How well do first-principles methods describe hexagonal antiperovskite Cs3AuO?

Volume: calculated: DFT (PBE) 40.88 Å³/atom | measured: 37.49 Å³/atom (diffraction)